Calculated properties

Calculations on Ta3Hf2W3 (space group Immm) (on the lattice of Ta3Nb2W3) with HSE06 yield an electronic density of states near the Fermi level (within about 0.2 eV) of 0.739 states/eV per atom. Experiment gives C8H6S2 (P21/c) a = 7.734, b = 5.729, c = 8.933 Å (single crystal, 133 K, single-crystal X-ray diffraction, on the paper's own axes). With HSE06+D3, we obtain for C₈H₆S₂ (space group P2₁/c, monoclinic) (uniaxial strain ∥ [001]: -1.5%) an a of 8.593 Å, a lattice parameter b of 5.853 Å, a cell length c of 8.058 Å, a ρ_calc of 1.447 g cm⁻³, an average nearest-neighbor distance of 1.195 Å and a minimum distance from H to its nearest neighbors of 1.079 Å. With LDA, we obtain for SrMgPt₄Sn₂ (space group R3̄m, rhombohedral) (+1.5% strain along the [0001] axis, no transverse cell relaxation) an electronic density of states near the Fermi level (within about 0.2 eV) of 0.360 states/eV per atom. Calculations on Co4PtCu (space group P-6) with LDA yield a second-order elastic constant C13 of 155.9 GPa, a second-order elastic constant C33 of 439.6 GPa, a second-order elastic constant C44 of 83.94 GPa, a largest local spin magnetic moment μ_spin of 1.661 μ_B, a magnetocrystalline anisotropy K per atom (K > 0 for an easy axis) of -0.018 meV/atom and a MAE density (easy axis if positive) of -0.260 MJ/m³. With EAM (force field), we obtain for FeCoPdNi (space group P2/m) (-0.5% biaxial strain in the (001) plane) an energy relative to the unstrained structure of 0.570 meV/atom and an average in-plane stress (tensile positive) of -1.527 GPa. Calculations on C₇H₇NO₃S (space group P1̄, triclinic) (external pressure of 2 GPa) with rVV10 yield a theoretical band-gap energy of 1.4 eV. Calculations on Rb4TeSSe4 (space group Cm) (+2.4% biaxial strain in the (100) plane, other dimensions held) with DD-RSH-CAM yield a theoretical band-gap energy of 2.4 eV. Calculations on Ba₂CoAuN (space group P4/mmm, tetragonal) (biaxial ε_∥ = +0.5%, (001) plane) with r2SCAN yield a lattice strain Δd/d_0 of the (001) planes of -0.112 %. With SOGGA, we obtain for Ti₃MoCu₃ (space group R3m, rhombohedral) an electronic density of states near the Fermi level (within about 0.2 eV) of 0.953 states/eV per atom. With r2SCAN, we obtain for La₂Mn₂O₅ (space group Pbam, orthorhombic) a mean atomic volume of 13 Å^3/atom. With PBEsol, we obtain for Cu₃BrI₂ (space group Imm2, orthorhombic) (remark: doubtful) a static k value of 8. With PBEsol, we obtain for BeCd₂Te₂Se (space group Cm, monoclinic) a minimum optical phonon frequency ω_min at the Γ point (imaginary modes negative) of 24.72 1/cm.